PBE0 predicts that BiAlF6 [P4_122, No. 91] has a theoretical band gap of 7.1 eV.
DFT (r2SCAN) predicts that La2TiN3H [Immm, No. 71] has a formation energy of -1.5 eV per atom.
r2SCAN+rVV10 predicts that FeNbMo2Se8 [Pmm2, No. 25] has a density of 6.49 g/cm³, an energy above competing phases of 46 meV/atom, a cohesive energy of 4.44 eV/atom and a states at Fermi level of 0.14 per eV per atom.
r2SCAN+rVV10 predicts that Cs2LiScI6 [P-3m1] has a theoretical band gap of 2.5 eV.
DFT (r2SCAN) predicts that cubic perovskite RbHgF3 [Pm-3m] has a density of 6.09 g/cm³ and a cohesive energy of 2.93 eV/atom.
hybrid DFT (HSE06) predicts that Ag2GeS3 [Cmc2_1, No. 36] has a theoretical least direct gap of 1.80 eV. When Ag2GeS3 (Cmc21) is measured, the smallest direct gap is 2.13 eV (powder, UV-vis diffuse reflectance).
r2SCANh gives CaSiN2 [I-42d, No. 122] a theoretical least direct gap of 5.48 eV and a density of 3.35 g/cm³. Experimentally, CaSiN2 (orthorhombic, Pbca) has an optical gap of 4.16 eV (approximate value, diffuse reflection spectrum).
DFT-PBE predicts that K6AsI3 [P-3m1, No. 164] has a formation energy of -1.0 eV per atom.
r2SCAN+rVV10 gives Fe2Co3RhSi2 [P-4m2, No. 115] a formation energy of -0.4 eV per atom.
DFT (r2SCAN) gives RbPd2H2 [I4/mmm] a net magnetic moment of 0.0 μB per atom.
DFT (r2SCAN) predicts that MgAu2RhO4 [C2/m] has a formation energy of -1.2 eV per atom.
r2SCAN+D3 predicts that Cu3Cl4 [P-43m] has a density of 3.89 g/cm³ and a states at Fermi level of 0.764 per eV per atom.
r2SCAN+rVV10 predicts that BeB2O4 [C2/c, No. 15] has a volume of 9 Å³ per atom.
r2SCAN+U gives CaFe2TeF4 [R-3m] a theoretical least direct gap of 1.44 eV.
r2SCAN+rVV10 predicts that IrVO4 [P2_12_12, No. 18] (spin polarisation off) has a formation energy of -1.8 eV per atom.
r2SCAN+rVV10 predicts that Zr2Br3Cl3 [Pmmn, No. 59] has a net magnetic moment of 0.0 μB per atom.
DFT-PBE gives Mg3Nb6O11 [P-3m1, No. 164] (spin polarisation off) a formation energy of -2.4 eV per atom.
DFT (r2SCAN) predicts that CrAs2O7 [C2, No. 5] (element: Li) has a mean binding energy of Li in the voids of 4.73 eV per atom, a mean voltage on filling with Li of 4.73 V, a swelling on filling with Li of 4.9 %, a Li atoms taken up per formula unit of 1 and an energy above rivals once filled with Li of -13 meV per atom.
hybrid DFT (HSE06) gives dolomite-type BaTi(BO3)2 a net magnetic moment of 0.0 μB per atom.
r2SCAN+U predicts that TlCrO3 [Pnma] has a largest atomic moment of 2.41 μB, a magnetisation of 0.00 T and a lead of parallel spins over the best other order of -21 meV per magnetic atom. Measurements on it find an ordered moment of 2.46 μB (for Cr, 1.5 K, neutron powder diffraction).
DFT-PBE predicts that KFe2N2 [I4/mmm, No. 139] has a largest atomic moment of 0.30 μB, a magnetisation of 0.00 T, a size of the spin polarisation at Fermi level of 0.0 % and a lead of parallel spins over the best other order of 0.0 meV per magnetic atom.
r2SCAN+rVV10 gives (C3H10N)(BF4) [P21/m] a formation energy of -1.0 eV per atom.
an optimally tuned hybrid (PBE-based) predicts that SnI2F2 [R3, No. 146] has a tuned share of exact exchange at short range of 46.6 % and a spread of the Wannier function that it's tuned on of 2.35 Å².
r2SCAN+U predicts that Co3O2(BO3) [P2/m, No. 10] has a net magnetic moment of 0.0 μB per atom.